DFT results

Calculations on Li3AlAs2Mo2O14 in P-1, #2 (ε_[001] = -2.4%, uniaxial) with DFT-PBE yield a lattice parameter a of 5.266 angstrom, a lattice constant b of 5.517 angstrom, a lattice constant c of 9.359 angstrom, a D_calc of 4.048 g/cc, an average nearest-neighbor distance of 1.800 angstrom and a minimum first-shell coordination distance d_min of Li of 2.055 angstrom. In the lab, Li3AlAs2Mo2O14 (P-1) shows a = 5.213, b = 5.426, c = 9.474 Å (single crystal, 298 K, single-crystal X-ray diffraction, on the paper's own axes).
With DFT-PBE, we obtain for SnGe3Se4 in Cmmm, #65 a calculated energy band gap of 0.0 eV.